Simulation summary

According to PET-OMat-S (machine-learned potential), monoclinic AlB5P5As (Pm, No. 6) has a bulk elastic modulus of 125 GPa.
At the AM05 level, tetragonal LiCuGa2Se4 (lithium copper gallium selenide) (I-42m, No. 121) (remark: doubtful: it includes the strain energy of another functional's geometry) shows a formation energy of -0.65 eV/atom.
According to PBEsol, HfZr2Pd (P4/mmm) has a bulk elastic modulus of 127 GPa.
According to SOGGA, rhombohedral Al5P3BiSb (R3m, No. 160) has a volume of 23.8 Å³/atom.
At the PBEsol level, tetragonal Sc4InN5 (scandium indium nitride) (I4/m, No. 87) shows a second-order elastic constant C13 of 120.6 GPa, a second-order elastic constant C33 of 377.1 GPa, a second-order elastic constant C44 of 154.9 GPa, a Voigt-Reuss-Hill Poisson ratio ν_VRH of 0.218, an isotropic aggregate VP of 8.628 km/s and a speed of sound (shear waves, polycrystal) of 5.179 km/s.
According to HSE06, tetragonal NaBaSF (P4/nmm, No. 129) (+1.2% axial strain in the [001] direction) has a calculated Eg of 4.31 eV.
According to PBEsol, orthorhombic intermetallic Ti6NbV2Zn3 (Cmmm, No. 65) has a mean density of states in a window of roughly ±0.4 eV centred on EF of 1.324 states/eV per atom, a largest normal-mode wavenumber at the simulation cell's Brillouin-zone center of 265.6 cm⁻¹ and a ΔH_mix relative to Ti2VZn (P4/mmm) and Ti2NbZn (P4/mmm) of 8.932 meV atom⁻¹.
According to PET-OMat-S (machine-learned potential), tetragonal TiZnSb (titanium zinc antimonide) (P4/nmm, No. 129) has a formation energy of -0.15 eV/atom.
At the vdW-DF-cx level, CsRbK2Cd4As4 (C2/m) (+1.2% uniaxial strain along [001]) shows a calculated Eg of 0.00 eV.
According to r2SCAN+SOC, VPt (P4/mmm) has an energy difference ΔE with respect to the Pmma phase of -15.50 meV atom⁻¹.
According to GW (G₀W₀@HSE06), trigonal ZnO (zinc oxide) (P3m1, No. 156) has a calculated direct band gap of 2.966 eV. As measured, ZnO (P63mc) has a band gap of 3.2 eV (300 K).
At the PBEsol level, tetragonal CsKSe (cesium potassium selenide) (P42/mmc, No. 131) shows a volume of 42.6 Å³/atom.
At the HSE06 level, SiTiN2O (I4mm) shows a calculated Eg of 3.46 eV.
According to TM, BP (P63/mmc) has a volume of 9.9 Å³/atom. In experiments on BP (F-43m), the volume is 11.68 Å³/atom (diffraction).
At the PBEsol+DMFT level, Rb2V2Br5Cl (Amm2) (remark: not the ground state) shows a calculated Eg of 2.56 eV.
According to PBEsol, Al4SiC4 (P63mc) (+2% uniaxial strain along [1-100]) has a volume of 11.3 Å³/atom. In experiments on unstrained Al4SiC4 (P63mc), the volume is 11.20 Å³/atom (298 K, diffraction).
At the PET-OMat-S (machine-learned potential) level, monoclinic KRbLaSbSe4 (P2/m, No. 10) shows a Voigt–Reuss–Hill shear modulus of 17.77 GPa, a Young's modulus E in the Hill approximation of 44.91 GPa, a Voigt-Reuss-Hill Poisson ratio ν_VRH of 0.263, an isotropic aggregate VP of 3.520 km/s, a speed of sound (shear waves, polycrystal) of 1.995 km/s and a θD from elastic constants of 206.8 K.
According to PBE0, monoclinic ScAgSSe (Cm, No. 8) (-3% biaxial strain parallel to (010), zero out-of-plane strain) has a calculated Eg of 2.09 eV.
At the HSE06 level, orthorhombic Cu2CdGeS2Se2 (Fmm2, No. 42) (biaxial ε∥ = -1.2%, (001) plane) (remark: without LO-TO splitting) shows a highest-frequency Γ mode without LO–TO splitting of 364 cm⁻¹.
At the PBEsol level, rhombohedral intermetallic LaPd2Al (R-3m, No. 166) shows a volume of 20.2 Å³/atom.
At the r²SCAN level, tetragonal Mg2YSi2 (magnesium yttrium silicide) (P4/mmm, No. 123) (biaxial ε∥ = -1.6%, (001) plane) (remark: without LO-TO splitting) shows a highest-frequency Γ mode without LO–TO splitting of 487 cm⁻¹.
According to optB88-vdW, orthorhombic intermetallic ZrAuAg2 (Pmm2, No. 25) has a mean density of states in a window of roughly ±0.2 eV centred on EF of 0.614 states/eV per atom and an avg. Fermi velocity vF of 4.400 10⁵ m/s.
At the HSE06+D3(BJ) level, Zr2Te3SeCl4 (Cm) shows a calculated Eg of 0.95 eV.
At the PBEsol level, monoclinic intermetallic Mn2W (C2/m, No. 12) shows a mean density of states in a window of roughly ±0.2 eV centred on EF of 1.109 states/eV per atom, a spin polarisation near the Fermi level of 46.03 % and a maximum local spin moment of 1.796 μB.
According to PBEsol, orthorhombic intermetallic Cr4Pd (Fmmm, No. 69) (remark: without LO-TO splitting) has a highest-frequency Γ mode without LO–TO splitting of 314 cm⁻¹.
At the r²SCAN level, trigonal CdHgZn6Te8 (cadmium mercury zinc telluride) (P3m1, No. 156) shows a ρ_calc of 5.933 g/cm³, a mean NN distance of 2.677 Å, a length of lattice vector a of 4.388 Å, a cell parameter along the c axis of 28.98 Å and an average Te-site bond length (4 nearest neighbors) of 2.699 Å.
At the PET-OMat-S+D3(BJ) (machine-learned potential) level, Al2PAs (I-42d) (remark: without LO-TO splitting) shows a highest-frequency Γ mode without LO–TO splitting of 433 cm⁻¹.
According to PET-MAD-S 1.6 (machine-learned potential), tetragonal intermetallic SrPtZn (P4/nmm, No. 129) (remark: without LO-TO splitting) has a highest-frequency Γ mode without LO–TO splitting of 174 cm⁻¹.
According to HSE06, trigonal Sr3OSe2 (P-3m1, No. 164) has a calculated direct band gap of 3.411 eV.
According to LDA, 3R-MoSe2 (+1% axial strain in the [1-100] direction) has an energy relative to the unstrained structure of 1.047 meV atom⁻¹ and an axial stress under uniaxial loading (tensile positive) of 1.705 GPa.
According to optB86b-vdW, monoclinic ZrMoS4 (zirconium molybdenum sulfide) (Cm, No. 8) has a formation energy of -1.19 eV/atom.
At the HISS level, 1T-PtS2 shows a calculated direct band gap of 2.134 eV.